crystal	space group	case	functional	remark	highest zone-center phonon [cm⁻¹]	measured
intermetallic Ni₃Pd	P6₃/mmc	-	SevenNet-l3i5 (machine-learned potential)	without LO-TO splitting	261	-
rubidium silver fluoride RbAgF₃	Pm-3m	under uniaxial strain of +1% in the [111] direction	r2SCAN	without LO-TO splitting	439	unstrained RbAgF3 (tetragonal distorted perovskite, I4/mcm): highest zone-centre phonon 477 cm⁻¹ (powder, 300 K, Raman)
As₄P₃Cl₃	Pc	-	PET-OMAD-S+D3(BJ) (machine-learned potential)	without LO-TO splitting	438	-
thiospinel Cr₂MgS₄	-	cell parameters taken from CdCr₂S₄	MACE-MPA-0 (machine-learned potential)	without LO-TO splitting	336	-
potassium zinc phosphide K₄ZnP₂	R-3m	-	PBE	without LO-TO splitting	395	highest zone-centre phonon 415 cm⁻¹ (powder, far-infrared absorption)
SiGeO₄	Cmmm	under uniaxial strain of -1.5% in the [001] direction	PBE	without LO-TO splitting	850	-
rutile HfO₂	-	-	PET-OMat-S (machine-learned potential)	without LO-TO splitting	775	HfO2 (P21/c): highest zone-centre phonon 773 cm⁻¹ (Raman scattering)
CuPt-ordered InGaP2	R3m	-	PET-OMAD-S (machine-learned potential)	without LO-TO splitting	345	InGaP2 (alloy, F-43m): highest zone-centre phonon 372 cm⁻¹ (infrared transmission)
PbGeI₄	C2/m	-	PBE	without LO-TO splitting	91	-
Cs2PdCuF6	Fm-3m	-	PET-MAD-S 1.6 (machine-learned potential)	without LO-TO splitting	353	-
AlB₂N₃	Fmm2	-	rVV10	without LO-TO splitting	1170	-
bismuth antimonide BiSb	R3m	biaxially strained by +3% in the (11-20) plane	PBEsol	without LO-TO splitting	123	-
InGaSe2	P63mc	-	SevenNet-l3i5+D3(BJ) (machine-learned potential)	without LO-TO splitting	258	-
rock-salt NbC	Fm-3m	at 1.5 GPa	CHGNet 0.3.0 (machine-learned potential)	without LO-TO splitting	130	NbC (Fm-3m) at ambient pressure: zone-centre TO phonon 17 THz (zone-centre optical mode, TO and LO not distinguished)
AlInPAs	Pmm2	-	PET-OMat-S (machine-learned potential)	without LO-TO splitting	384	-
La4Si3O12	R-3	-	MACE-MPA-0 (machine-learned potential)	without LO-TO splitting	799	-
hexagonal La₂O₃	P-3m1	-	PBEsol	without LO-TO splitting	439	highest zone-centre phonon 408 cm⁻¹ (single crystal, Raman spectroscopy)
wurtzite GaN	P63mc	+1.5% biaxial strain in the (11-20) plane	Tersoff (force field)	without LO-TO splitting	771	unstrained GaN (P63mc): highest zone-centre phonon 692 cm⁻¹ (300 K, inelastic x-ray scattering)
intermetallic Bi₂Cd	I4/mmm	-	r²SCAN+rVV10	without LO-TO splitting	98	-
B1 LiCl	-	-	PBE	without LO-TO splitting	178	LiCl (Fm-3m): highest zone-centre phonon 201 cm⁻¹ (film, far-infrared transmission)
ScInN2	P4/mmm	-	SevenNet-0 (machine-learned potential)	without LO-TO splitting	445	-
hafnium titanium boride HfTiB₄	P6/mmm	under uniaxial strain of +1.2% in the [0001] direction	MACE-MPA-0 (machine-learned potential)	without LO-TO splitting	789	-
Sb₂Te₃	R-3m	biaxially strained by +2% in the (0001) plane	CHGNet 0.3.0+D3(BJ) (machine-learned potential)	without LO-TO splitting	123	unstrained Sb2Te3 (rhombohedral, R-3m): highest zone-centre phonon 165 cm⁻¹ (Raman spectroscopy)
barium lead zirconium oxide BaPbZr₂O₆	Pmm2	-	SevenNet-0 (machine-learned potential)	without LO-TO splitting	679	-
intermetallic CuAl₂	P-3m1	-	PBEsol	without LO-TO splitting	348	-
CdHgSeTe	P3m1	-	PET-OMat-S (machine-learned potential)	without LO-TO splitting	161	-
zinc gallium aluminum selenide ZnGaAlSe₄	I-4	-	PBEsol	without LO-TO splitting	366	-
Ge₃Si	P-6m2	under uniaxial strain of -3% in the [0001] direction	LDA	without LO-TO splitting	409	-
SiC	P-6m2	+2% uniaxial strain along [1-100]	r²SCAN+rVV10	without LO-TO splitting	1000	unstrained SiC (3-layer polytype, F-43m): highest zone-centre phonon 795 cm⁻¹ (Raman)
copper bismuth oxide CuBiO₃	R-3c	-	PBE+D3(BJ)	without LO-TO splitting	492	-
lithium copper chloride LiCuCl₂	P3m1	-	PBE	without LO-TO splitting	327	-
Na3Bi	Fm-3m	-	r2SCAN	without LO-TO splitting	161	-